First-principles data

r2SCAN+rVV10 gives hexagonal La2O3 (space group P-3m1) a volume of 16.2 A^3/atom. As measured, La2O3 (Ia-3) has a volume of 18.62 Å³/atom (diffraction).

r2SCAN+rVV10 gives magnesium metagermanate (space group Pnma, orthorhombic) a formation enthalpy of -2.40 eV/atom. Experimentally, MgGeO3 (phase not stated) has a formation enthalpy of -1208.3 kJ/mol (298 K).